Simulation summary

When an isolated sheet of aluminium trichloride (C2/m) (2L) is calculated with LDA, the electron affinity (EA) is 2.83 eV.
We ran HSE06@PBE on an isolated sheet of Sb2SeTe2 (R3m) (2L) (remark: doubtful) and found that its electron affinity (EA) is 3.89 eV.
When an isolated sheet of gallium monoselenide is calculated with PBE+D3(BJ), the electron affinity (EA) is 3.71 eV.
When the (100) surface of Sr2HfTiO6 (I4/m) (5.6 Å film) is calculated with PBE+U, the electron affinity (EA) is 1.10 eV.
We ran PBE0@PBE on the (001) surface plane of AgAsO2 (C2) (18.9 Å thick film) and found that its electron affinity (EA) is 2.24 eV.
We ran PBEsol on the (11-20) surface plane of Ag2ClBr (R-3m) (7.9 Å thick film) and found that its electron affinity (EA) is 4.67 eV.
When the (11-20) surface plane of SnSi3 (P3m1) (hydrogen-terminated film, 8.1 Å thick) is calculated with LDA, the electron affinity (EA) is 3.38 eV.
We ran vdW-DF on an isolated sheet of orthorhombic germanium(II) sulfide (3L) and found that its electron affinity (EA) is 3.54 eV. Measurements on GeS (Pnma) find an electron affinity of 4.11 eV (photoemission ionisation energy minus band gap).